{"formula": "ordered Mg0.5Zn0.5O", "sg": "R3m", "xc": "r²SCAN", "computed minimum direct energy gap [eV]": 2.006, "measured": "Mg0.5Zn0.5O (alloy, P63mc): band gap 4.5 eV (film)"}
{"formula": "SrSbP", "sg": "P4/nmm", "xc": "LAK", "V/N [Å^3/atom]": 30.1}
{"formula": "ordered In0.6Al0.4As", "sg": "R3m", "xc": "r²SCAN", "electron band mass [mₑ]": 0.06}
{"formula": "MnCuTe2", "sg": "P4/mmm", "xc": "PET-OMat-S (machine-learned potential)", "V/N [Å^3/atom]": 22.1}
{"formula": "tetragonal perovskite PTO", "case": "uniaxial strain ε = +1.5% along [110]", "xc": "GGA-PBE", "mh* (harmonic average over directions) [mₑ]": 0.594, "strain energy Es [meV per atom]": 1.587, "axial stress under uniaxial loading (tensile positive) [GPa]": 2.377}
{"formula": "Ta6AsP5", "sg": "P-62m", "case": "uniaxial strain ε = +1% along [0001]", "xc": "GGA-PBEsol", "mean transverse strain ε_trans [%]": -0.393}
{"formula": "Al3Sc4N7", "sg": "R-3m", "case": "14% unlike-species pairs, R-3m ordering", "xc": "MACE-MPA-0 (machine-learned potential)", "formation energy from the elements [eV atom⁻¹]": -1.58}
{"formula": "CoPdSi2", "sg": "P21", "case": "+1% biaxial strain in the (100) plane", "xc": "r²SCAN", "V/N [Å^3/atom]": 12.3}